Simulation summary

Al$_{2}$LaSi$_{2}$ in P4/mmm was studied in vdW-DF2, where its average volume per atom equals 21.2 Å3/atom.
Within PBEsol, A-Ce$_{2}$O$_{3}$ (-4.5% equibiaxial strain in (11$\bar{2}$0), other strain components zero) (remark: doubtful) is found to have a mean density of states in a window of roughly ±0.2 eV centred on E$_{F}$ of 1.471 states/eV per atom.
Pb5HgSe6 in C2/m (+0.75% biaxial strain in the (001) plane) was studied in HSE06, where its average volume per atom equals 28.7 Å3/atom.
NdSb$_{2}$O$_{4}$Cl in P4/mmm was studied in N12, where its net magnetization equals 0.38 μ_B/atom.
Experiment gives AlN (P63mc) at ambient pressure a volume of 10.43 Å³/atom (diffraction). AlN in F-43m (at 9 GPa) was studied in vdW-DF-cx, where its average volume per atom equals 10.2 Å3/atom.
GaCoF$_{6}$ in R$\bar{3}$ was studied in r2SCAN, where its E$_{form}$ equals -2.49 eV atom⁻¹.
W$_{3}$BC$_{3}$ in Imm2 was studied in HSE06, where its mean density of states in a window of roughly ±0.2 eV centred on E$_{F}$ equals 0.436 states/eV per atom.
Within AM05, Ir5Pt in Cmmm is found to have a mean density of states in a window of roughly ±0.2 eV centred on E$_{F}$ of 1.044 states/eV per atom.
Within HSE06, SrTlO$_{6}$Br in P312 is found to have a calculated VBM–CBM gap of 2.63 eV.
FeNi$_{5}$ in C2/m was studied in MACE-MPA-0 (machine-learned potential) (remark: without LO-TO splitting), where its highest Γ-point phonon frequency equals 274 cm^-1.
Within HSE06, Ga2Al4P3Sb3 in P-4m2 (P-4m2 order with 44% unlike pairs) is found to have a crystallographic density D$_{x}$ of 3.986 g/cm³, a mean distance to the closest neighbouring atom of 2.471 angstrom, a length of lattice vector a of 4.101 angstrom and a cell length c of 17.47 angstrom.
C$_{4}$H$_{12}$CdI$_{2}$N$_{4}$S$_{4}$ in Fdd2 was studied in rVV10, where its E$_{form}$ equals -0.25 eV atom⁻¹.